Formula & Space group & Functional & Calculated smallest valence-to-conduction band gap at the same k-point [eV] & experiment \\
\hline
Zn$_5$CdSe$_6$ & R3m & LDA & 0.796 & Zn5CdSe6 (alloy, F-43m): band gap 2.43 eV (295 K, free-exciton photoluminescence) \\
CdCsClBr$_2$ & P2$_1$/m & r2SCAN+D3(BJ)-ATM & 3.781 & - \\